Calculated properties

BLYP gives ordered W0.25Mo0.75N (space group P2/m) (+2% uniaxial strain along [010]) a density of states within about 0.2 eV of the Fermi level of 0.445 states/eV per atom.
MACE-MPA-0 (machine-learned potential) gives ordered PbZr0.5Ti0.5O3 (space group Pmm2) (+1.5% biaxial strain in the (010) plane) (remark: doubtful: it relaxed to a cell whose proportions differ from the given one's by over 8%) an energy relative to the unstrained cell of 2.291 meV/atom and a mean in-plane stress, positive in tension of 1.599 GPa.
PBEsol predicts that K2SeBr3I3 (space group R3m) (remark: doubtful) has a mean electron mass of 0.26 electron masses.
PBEsol gives TiCl2 (space group P-3m1) a density of states within about 0.2 eV of the Fermi level of 0.763 states/eV per atom, a mean Fermi velocity of 2.805 10⁵ m/s, a spin polarisation near the Fermi level of 11.82 % and a largest spin moment on one atom of 0.209 μB.
optB88-vdW predicts that ordered Hf0.75Ti0.25N (space group R-3m) (+3% biaxial strain in the (0001) plane, other dimensions held) has a density of states within about 0.2 eV of the Fermi level of 0.357 states/eV per atom, an energy relative to the unstrained cell of 36.48 meV/atom and a mean in-plane stress, positive in tension of 16.07 GPa.
rev-vdW-DF2 gives ordered MoS0.5Se0.25Te1.25 (space group Pm) (remark: doubtful) a mean electron mass of 0.60 electron masses.
PBE predicts that MnCoSn4 (space group I422) (remark: doubtful) has a density of states within about 0.4 eV of the Fermi level of 0.540 states/eV per atom and a largest spin moment on one atom of 2.619 μB.
MACE-MPA-0 (machine-learned potential) gives Cr2Cl5 (space group C2/c) (remark: without LO-TO splitting) a top optical phonon of 302 cm⁻¹.
As measured, Pt3Sn (Pm-3m) at ambient pressure has a volume of 16.00 Å³/atom (diffraction). PBE gives L12 Pt3Sn (at 2 GPa) a volume of 17 Å³ per atom.
PBE+D3 predicts that SnCN2H5Cl3 (space group Amm2) has an energy of formation of -0.6 eV per atom.
revPBE+D3 predicts that ordered BiSbS1.5Se1.5 (space group R3m) (+1.5% uniaxial strain along [1-100], other dimensions held) (remark: doubtful) has a hole mass (harmonic mean over directions) of 0.271 m_e.
SCAN gives CoAg3Cu2 (space group P4mm) a calculated band gap of 0.0 eV.
In experiments on KBiO3 (phase not stated), the band gap is 2.04 eV. HSE06 predicts that cubic perovskite potassium bismuthate has a calculated band gap of 0.0 eV.
PBE predicts that SnMoO4F2 (space group Pmmm) (at 6 GPa) has a density of states within about 0.2 eV of the Fermi level of 0.234 states/eV per atom.
When Sn (Fd-3m) at ambient pressure is measured, the volume is 34.19 Å³/atom (diffraction). GFN1-xTB (tight binding) gives diamond cubic elemental tin (at 3 GPa) a volume of 33 Å³ per atom.
RPBE gives TiNbCN (space group R3m) a density of states within about 0.2 eV of the Fermi level of 0.356 states/eV per atom.
Tersoff (force field) gives ordered Si0.5Ge0.5 (space group Pnma) (+3% uniaxial strain along [010], other dimensions held) an energy relative to the unstrained cell of 9.508 meV/atom and a uniaxial stress, positive in tension of 4.735 GPa.
PBE gives a 2D sheet of MoSeTe a mean in-plane Young's modulus of the sheet of 87.17 N/m.
LDA gives ZrNbSi2 (space group Pmmm) a density of 6.179 g/cm³, a mean distance to the nearest neighbour of 2.637 Å, a lattice constant a of 3.680 Å, a lattice constant b of 3.779 Å, a lattice constant c of 4.644 Å and a mean distance from the Nb site to its 12 nearest neighbours of 2.864 Å.
As measured, ScN (Fm-3m) has a volume of 11.39 Å³/atom (diffraction). LAK gives rock-salt scandium mononitride (space group Fm-3m) a volume of 12 Å³ per atom.
PBEsol predicts that SrRu2GeO6 (space group P4/mmm) (at 2 GPa) has a spin polarisation near the Fermi level of 1.71 %.
r²SCAN+rVV10 gives TaMo3S7Te (space group Cm) (-1.5% biaxial strain in the (100) plane, other dimensions held) (remark: doubtful) a density of states within about 0.4 eV of the Fermi level of 0.251 states/eV per atom.
SCAN predicts that MoTiS4 (space group P-3m1) has a density of states within about 0.4 eV of the Fermi level of 0.152 states/eV per atom.
SCAN predicts that In4C2Ge (space group R3m) has a density of states within about 0.2 eV of the Fermi level of 0.271 states/eV per atom.
LDA predicts that In2PCl (space group P-6m2) (remark: doubtful: it includes the strain energy of another functional's geometry) has an energy of formation of -0.2 eV per atom.
PBEsol predicts that a 2D sheet of TaAsCl (+3.2% uniaxial strain along a shortest lattice vector) (remark: doubtful: the cells may differ in a second way, such as a distortion that only some of them made, so their differences needn't come from the stated change; without LO-TO splitting) has a top optical phonon of 312 cm⁻¹.
PET-MAD-S 1.6 (machine-learned potential) predicts that ordered Cd0.5Hg0.5S (space group P3m1) (+2% uniaxial strain along [0001]) has a lowest optical phonon at the zone centre (negative if imaginary) of 32.09 cm⁻¹.
LDA predicts that La3ScGe3 (space group P-6m2) (at 4.5 GPa) has a lattice constant a of 4.547 Å, a lattice constant c of 9.828 Å, a density of 6.414 g/cm³, a mean distance to the nearest neighbour of 2.875 Å, a shortest distance from La to its first shell of neighbours of 2.951 Å and a longest distance from La to its first shell of neighbours of 3.281 Å.
r2SCAN gives ordered In0.125Ga0.375Al0.5N (space group Cm) (+1% uniaxial strain along [001]) a longest distance from N to its first shell of neighbours of 2.132 Å and a mean transverse strain of -0.251 %.
PBE predicts that a 2D sheet of GaS (gallium monosulfide) has a mean distance to the nearest neighbour of 2.359 Å, a height between the outermost atoms of 4.647 Å, a lattice constant a of 3.627 Å and a mean distance from the S site to its 3 nearest neighbours of 2.359 Å.
PBE predicts that PbSi2N4 (space group Cc) (on the lattice of GeSi2N4) has a mean distance to the nearest neighbour of 1.741 Å and a mean distance from the Pb site to its 4 nearest neighbours of 2.042 Å.
As measured, Mn3Si (Fm-3m) has a formation enthalpy of -137 kJ/mol, or -0.356 eV/atom (298 K). PBE gives Heusler-type trimanganese silicide (remark: doubtful: it includes the strain energy of another functional's geometry) an energy of formation of -0.3 eV per atom.